compound & symmetry & case & method & remark & result & measured \\
\hline
MoReSe4 & - & sheet, on the lattice of MoReS4 & RPBE & - & work function 4.1 eV & - \\
Mo1 S1 Se1 & P-3m1 & under biaxial strain of +2.4% in the (0001) plane & GFN1-xTB (tight binding) & doubtful: it relaxed to a cell whose proportions differ from the given one's by over 8% & theoretical E_g 0.7 eV & Mo1 S1 Se1 (P3m1): band gap = 1.96 eV (film, 1 layer, 13 K, scanning tunnelling spectroscopy) \\
Mo1 Nb1 O5 & Amm2 & - & DFT-r2SCAN & doubtful: it includes the strain energy of another functional's geometry & E_form -2.5 eV/atom & - \\
C7 Ta6 Zr1 & Immm & - & DFT-r2SCAN & - & mass per unit volume 13.19 g/cm³; avg. NN distance r_NN 2.232 angstrom; unit-cell parameter a 3.175 angstrom; lattice constant b 4.498 angstrom; c-axis lattice parameter 22.23 angstrom; average distance from the Zr site to its 6 nearest neighbors 2.284 angstrom & - \\
TiTaSi4 & F222 & - & DFT-PBE & - & density of states within about 0.2 eV of the Fermi energy 0.262 states/eV per atom & - \\
wurtzite ZnO & P63mc & - & PET-OMat-S (machine-learned potential) & - & elastic stiffness c44 41.28 GPa & C44 = 42.47 GPa (single crystal, 300 K) \\
Al3 As2 Ga1 P2 & Pm & - & DFT (LDA) & - & m_h* (harmonic average over directions) 0.247 mₑ & - \\
O4 Ti1 Zr1 & Cmmm & - & SevenNet-0 (machine-learned potential) & without LO-TO splitting & ω_max(Γ) 734 1/cm & O4 Ti1 Zr1 (alloy, Pbcn): highest zone-centre phonon = 799 cm⁻¹ (Raman spectroscopy) \\
F3 Li2 Na1 & P2/m & under biaxial strain of +1% in the (010) plane & DFT-PBEsol & - & unit-cell parameter a 5.270 angstrom; lattice constant b 2.981 angstrom; c-axis lattice parameter 7.453 angstrom; mass per unit volume 2.663 g/cm³; avg. NN distance r_NN 2.098 angstrom; shortest Na–X distance (X in the first shell) 2.170 angstrom & - \\
Ge2 Ta1 Zr1 & Pmm2 & uniaxial strain ε = -1.6% along [010] & DFT-PBE & - & volume per atom 18 A^3/atom & - \\
Al1 Ga1 In1 N3 & P3m1 & - & DFT-HSE06 & - & theoretical lowest direct bandgap 1.849 eV & - \\
N3 Sc2 Y1 & P-3m1 & uniaxial strain ε = -0.8% along [1-100] & DFT-PBE & - & unit-cell parameter a 3.272 angstrom; c-axis lattice parameter 8.063 angstrom; mass per unit volume 4.880 g/cm³; avg. NN distance r_NN 2.298 angstrom; shortest Y–X distance (X in the first shell) 2.380 angstrom; longest Y bond length in the first coordination shell 2.388 angstrom & - \\